formula; symmetry; method; bulk modulus B [GPa]; experiment
BiTa3O9; P-3m1; r2SCAN meta-GGA; 78; -
ZrRh3Au2; P-3m1, No. 164; r2SCAN meta-GGA; 193; -
Sr23SiO24; Cm, No. 8; r2SCAN meta-GGA; 81; -
ordered lithium ferrite (LiFe5O8); -; r2SCAN+U; 173; -
Zr8AgAl2Pb4N4; Pm; DFT (PBEsol); 102; -
LiZr3Ni2N; Fd-3m, No. 227; DFT (PBEsol); 147; -
tungsten carbide (WC); Pm-3m, No. 221; r2SCAN meta-GGA; 309; WC (P-6m2): bulk modulus 384 GPa (multi-anvil XRD equation of state)
Nd8Al3N6; P-3m1; r2SCAN meta-GGA; 108; -